Li2BaSrP2 (P-3m1), (10-11) surface / r²SCAN / surface energy per unit area: 0.7 J m-2
AgCuI₂ (I-42d, #122) / HSE06+D3 / formation enthalpy: -0.3 eV atom⁻¹
AlIrO3 (P63/mmc), (10-13) surface / r²SCAN / surface energy per unit area: 2.4 J m-2
Ba₃Al₂As₄ (Pnma, #62) / r²SCAN+rVV10 / formation enthalpy: -1.2 eV atom⁻¹
Fe₂₂GaB₆ (F-43m, #216), (111) facet / r²SCAN / surface energy per unit area: 2.4 J m-2
lead(II) selenate (PbSeO₄) (I4₁/amd, #141), (101) facet / r²SCAN+rVV10 / surface energy per unit area: 0.4 J m-2
Pt₈Ge (P-31m, #162), (11-20) facet / r²SCAN / surface energy per unit area: 1.5 J m-2
germanium monoarsenide (GeAs) (C2/m, #12) / HSE / calculated energy band gap: 1.8 eV; vs experiment: band gap = 0.8 eV (monoclinic layered, single crystal, 77 K, scanning tunnelling spectroscopy)
Ca₅InGe₉O₂₄ (Cm, #8) / HSE / volume: 12 Å^3/atom
La₃Au₈Ga₃ (C2/m, #12), neutral lanthanum vacancy, in the lanthanum-rich limit / r²SCAN / defect formation enthalpy ΔHf: 3.5 eV
Hf₆W₃Mo₂Re₆Zn (R-3m, #166) / r²SCAN / G-modulus: 91 GPa / E: 241 GPa
Ba₂Pt₂Al (C2/c, #15) / r²SCAN / formation enthalpy: -0.9 eV atom⁻¹
Be₈Se₉ (Cm, #8) / r²SCAN+rVV10, with faces that a learned potential relaxed and DFT didn't / E_form of a 5 nm particle from MLFF-relaxed slabs not re-relaxed in DFT: -0.753 eV atom⁻¹
CoZn₂Ga (Cmmm, #65) / r²SCAN / site magnetic moment (max.): 0.71 Bohr magnetons / saturation magnetization: 0.11 T / magnitude of the spin polarisation P at the Fermi energy: 2 % / energy change from FM to the most stable non-FM ordering: 10 meV per magnetic atom
V₄Pd₂C₃ (P-3m1, #164), (0001) facet, sites: 2 / RPA, on RPBE's structures / adsorption energy of CO in the random phase approximation: -0.62 eV
Li3Au5 (Cmmm) / r²SCAN / G-modulus: 20 GPa / E: 56 GPa